Simulation summary

PBE0 run on cubic Si₃TiO₈ (space group #215) finished: calculated smallest direct gap = 5.062 eV
DFT-LDA run on hexagonal WMoSe₂Te₂ (space group #187), biaxial ε_∥ = -2.4%, (0001) plane finished: calculated smallest direct gap = 0.856 eV
GGA-PBE run on chalcopyrite AgAlSe₂, at 6 GPa finished: calculated smallest direct gap = 1.390 eV; vs experiment: AgAlSe2 (I-42d) at ambient pressure: band gap 2.55 eV
B3LYP run on monoclinic Sc₂GaAlO₆ (space group #8) finished: calculated smallest direct gap = 4.854 eV
GGA-PBEsol run on TiSSe, 2D slab finished: calculated smallest direct gap = 0.775 eV
GGA-PBE run on orthorhombic ordered Hf₀.₂₅Zr₀.₇₅O₂ (space group #38), uniaxial [001] strain of -1.5% finished: calculated smallest direct gap = 4.099 eV
HSE run on hexagonal NaSnP (space group #186), biaxial ε_∥ = +3%, (10-10) plane finished: calculated smallest direct gap = 1.484 eV
HSE run on ordered W₀.₅Mo₀.₅Te₂, 2D slab, ε_biax = +0.8% in plane finished: calculated smallest direct gap = 1.461 eV
HSE06@PBE run on zinc blende AlAs, shear strain of +4.5% between the [001] and [110] directions finished: calculated smallest direct gap = 2.297 eV; vs experiment: unstrained AlAs (zincblende, F-43m): smallest direct gap 3.14 eV (300 K, transmission)
DFT-LDA run on Sc2O3 (space group R-3), at 4 GPa finished: calculated smallest direct gap = 4.055 eV; vs experiment: Sc2O3 (Ia-3) at ambient pressure: band gap 5.7 eV
r²SCAN run on Mg5Zn3O8 (space group R3m), -2.25% biaxial strain in the (0001) plane, other dimensions held finished: calculated smallest direct gap = 3.316 eV
r2SCAN+D3(BJ) run on monoclinic ordered In₀.₇₅Ga₀.₂₅As (space group #8) finished: calculated smallest direct gap = 0.169 eV; vs experiment: In0.75Ga0.25As (alloy, F-43m): band gap 0.57 eV (13 K, photoluminescence)
HSE run on trigonal ordered Sc₀.₅Al₀.₅N (space group #156), in the ScGaN₂ lattice finished: calculated smallest direct gap = 4.503 eV
PBE+D3(BJ) run on trigonal ordered In₀.₂₅Ga₀.₇₅Se (space group #156), in the InGa₃S₄ lattice finished: calculated smallest direct gap = 1.284 eV
HSE06@PBE run on Janus SnSSe, biaxial ε_∥ = +0.8%, (0001) plane finished: calculated smallest direct gap = 1.765 eV
PBE+D3(BJ) run on tetragonal SnCdO₂ (space group #99), in the SnZnO₂ lattice finished: calculated smallest direct gap = 0.966 eV